DFT results

CuCo (P63/mmc), +0.8% [1-100] uniaxial strain by DFT (PBEsol) -> density of states within about 0.2 eV of the Fermi level 1.054 states/eV per atom, mean Fermi velocity 3.080 10⁵ m/s, spin polarisation near the Fermi level -66.72 %, largest spin moment on one atom 1.528 μB, energy relative to the unstrained cell 0.509 meV/atom, uniaxial stress, positive in tension 1.898 GPa
PtSnVSe6 (P3m1) by DFT (LDA) -> net magnetic moment 0.14 μB/atom
CsCl-type CaTl (Pm-3m), +3.38% shear strain between [001] and [110] by DFT (LDA) -> lowest optical phonon at the zone centre (negative if imaginary) 129.0 cm⁻¹
ZrPbLa2O6 (R-3) by DFT (PBEsol) -> elastic constant C13 43.38 GPa, elastic constant C33 116.4 GPa, elastic constant C44 38.63 GPa, Poisson's ratio (Hill average) 0.297, longitudinal speed of sound in a polycrystal 4.724 km/s, transverse speed of sound in a polycrystal 2.540 km/s
Si3C2Sn (P3m1), +2.4% (0001) biaxial strain by DFT (PBE) -> volume 16.7 Å³/atom
Mo2Se3Te (P3m1), -1.6% (0001) biaxial strain by PET-MAD-S 1.6+D3(BJ) (machine-learned potential) -> volume 21.3 Å³/atom
PbZrO3 (P4mm) by MACE-MPA-0 (machine-learned potential) -> volume 15.2 Å³/atom; vs experiment: PbZrO3 (Pbam): volume = 14.27 Å³/atom (100 K, diffraction)
PtHgIn (P3m1), P3m1 order with 33% unlike pairs by PET-MAD-S 1.6 (machine-learned potential) -> energy relative to the P3m1 order with 67% unlike pairs -15.02 meV/atom
Fe2Ba3Ge4O14 (C2) by PBE+U -> volume 14.8 Å³/atom
Sn6Mn6Hf (P6/mmm), ferromagnetic (0001) sheets with alternating magnetization by DFT (PBEsol) -> volume 16.7 Å³/atom
fluorite cadmium fluoride (Fm-3m) by DFT (r2SCAN) -> hole mass (harmonic mean over directions) 2.710 m_e
ZnCd2Te3 (Cm), +0.5% [001] uniaxial strain by BLYP+D3 -> hole mass (harmonic mean over directions) 0.139 m_e, energy relative to the unstrained cell 0.096 meV/atom, uniaxial stress, positive in tension 0.182 GPa
VTa3C4 (P21/m), -2% (001) biaxial strain by DFT (PBEsol) -> computed band gap 0.00 eV
MgGeZnO3 (P3m1) by DFT (PBEsol) -> mean electron effective mass 0.76 m_e
NiAs-type titanium arsenide, starting model isostructural with NiAs by DFT (LDA) -> bulk modulus 136 GPa
TiPbLa2O6 (R-3) by DFT (PBEsol) (remark: doubtful) -> mean electron effective mass 2.69 m_e